Simulation summary

[r2SCAN+rVV10] ordered In0.5GaAl0.5O3 [Cm, monoclinic]: bulk elastic modulus = 170 GPa
[RPBE] Ag3GeTe4 [Pm-3m, cubic], (100) facet: RPBE ΔE_ads(*H) = 0.24 eV
[G0W0@HSE06 with spin-orbit coupling] ordered Hf0.9375Ti0.0625O2 [Im-3m, cubic], start: HSE06: calculated energy band gap = 4.1 eV
[HSE06 hybrid DFT] YSc2N3 [P-3m1, trigonal]: calculated minimum direct band gap = 1.76 eV, calculated E_g (with SOC) = 0.89 eV, theoretical density = 4.94 g/cm^3, energy above the convex hull of competing phases = 54 meV/atom
[r2SCAN meta-GGA] Zr48CoSi15 [P1, triclinic] (remark: the magnetic order is undecided): maximum on-site magnetic moment = 1.07 μB, volume magnetization μ_0M = 0.00 T, modulus of the electron spin polarization P(E_F) = 1 %, energy of the lowest non-ferromagnetic order relative to the ferromagnetic state = 1 meV per magnetic atom
[a hybrid's calculation of manganese's light (HSE06 ΔSCF on r2SCAN+U's structure, scaled to measurement)] CaTiO3 [R-3, rhombohedral]: E_em(Mn²⁺) = 2.001 eV
[r2SCAN meta-GGA] Sc2PtGe [Fm-3m, cubic]: net magnetization = 0.0 μB/atom
[r2SCAN+rVV10] HfZr4O [C2/c, monoclinic], (111) facet: γ_surf = 2.2 J/m²
[r2SCAN meta-GGA] Cd4BeSe5 [I-4]: hydrogenic donor ionization energy E_D = 18.7 meV, donor Bohr radius = 38.5 angstrom, total (electronic + ionic) dielectric constant ε_0 for screening of a point charge = 10.0
[the study of adsorption in BEEF-vdW (on RPBE's structures)] V4C [I41/amd, tetragonal], (101) facet: BEEF-vdW error estimate for E_ads(H) = 0.08 eV
[r2SCAN meta-GGA] orthorhombic ErCrO3, (121) facet: E_ads(H) on an anion = -0.62 eV
[r2SCAN meta-GGA] ordered ZrI1.5Br0.5 [Pmn21, orthorhombic], (001) facet: γ_surf = 0.0 J/m²
[r2SCAN meta-GGA] niccolite (NiAs), (11-22) facet, non-spin-polarized: γ_surf = 0.9 J/m²
[r2SCAN meta-GGA] K2Cu4S3 [C2/m, monoclinic], neutral v_Cu center: vacancy-induced Δμ_tot = 0.00 μB
[r2SCAN+U] CaCoGe2O6 [C2/c, monoclinic]: maximum on-site magnetic moment = 2.62 μB, volume magnetization μ_0M = 0.00 T, energy of the lowest non-ferromagnetic order relative to the ferromagnetic state = -3 meV per magnetic atom [lab value: ordered moment = 3.28 μB (for Co, 1.4 K, neutron powder diffraction)]
[r2SCANh] Tl7AgTi8W8O40F8 [Cm]: calculated E_g (with SOC) = 3.83 eV, theoretical density = 6.43 g/cm^3, energy above the convex hull of competing phases = 28 meV/atom
[r2SCAN meta-GGA] Y2Mn5Co12 [R-3m], (01-12) surface: γ_surf = 1.8 J/m²
[r2SCAN meta-GGA] Ba2Nb5O9 [P4/mmm]: elongation of the Wulff shape = 1, Wulff shape flatness = 1.19, percentage of total facet area from the dominant form in the equilibrium morphology = 40 %, weighted surface energy γ̄ (Wulff shape) = 1.349 J/m², formation energy of a 5 nm nanoparticle = -2.665 eV/atom, Wulff shape sphericity Ψ = 0.88
[r2SCAN meta-GGA] ZnSnAsP [I212121, orthorhombic]: atomic volume = 24 Å³ per atom
[r2SCAN meta-GGA] Sr2AlO4 [I4/mmm, tetragonal]: modulus of elasticity in shear = 64 GPa, Young's modulus (Y) = 164 GPa
[HSE06 hybrid DFT] AgScSe2 [P-3m1, trigonal]: calculated minimum direct band gap = 2.26 eV, theoretical density = 5.88 g/cm^3, energy above the convex hull of competing phases = 7 meV/atom [lab value: AgScSe2 (orthorhombic, AgErSe2 type, P212121): density = 5.33 g/cm³ (X-ray density)]
[r2SCAN+U] Ba2Ti13O22 [Cc, monoclinic]: theoretical density = 4.85 g/cm^3, energy above the convex hull of competing phases = -27 meV/atom
[r2SCAN meta-GGA] Gd3YO6 [R-3, rhombohedral]: bulk elastic modulus = 142 GPa
[r2SCAN meta-GGA] Zr8Ge7WO32 [I-4, tetragonal]: net magnetization = 0.0 μB/atom
[r2SCAN+U] V2Mo2O11 [C2/c, monoclinic]: atomic volume = 17 Å³ per atom
[r2SCAN meta-GGA] Ni7AsP2 [Cc, monoclinic], He_i center (remark: in a cell of 20 atoms): He binding energy (one added atom) = -1.92 eV, partial atomic volume of a single added He atom = 13.4 Å^3
[HSE06 hybrid DFT] MgBeTe2 [I-42d, tetragonal]: calculated minimum direct band gap = 2.86 eV, calculated E_g (with SOC) = 2.58 eV, theoretical density = 4.35 g/cm^3, energy above the convex hull of competing phases = 39 meV/atom
[r2SCAN meta-GGA] Tl2Se3 [C2/c]: atomic volume = 29 Å³ per atom
[r2SCAN+rVV10, against HSE06's band edges] Mg4CdSe5 [P3m1], P on Se's site: acceptor ionization energy ΔE_A from the valence band edge = 1.03 eV, min(E_T − E_V, E_C − E_T) for the deepest defect level = 1.03 eV
[r2SCAN meta-GGA] MnAl4 [I4/m, tetragonal], (231) facet: γ_surf = 1.1 J/m²
[the study of doping limits (r2SCAN+rVV10, against HSE06's band edges)] Ag2ZnSiO4 [Pc, monoclinic]: n-type dopability limit below the conduction-band minimum (CBM) = 0.09 eV, lowest Fermi level attainable by p-type doping, referenced to the VBM = 0.80 eV, lower of the two doping limits, each measured into the gap from its band edge = 0.09 eV
[HSE06 hybrid DFT] CdGe2Te3 [Immm, orthorhombic]: calculated energy band gap = 0.0 eV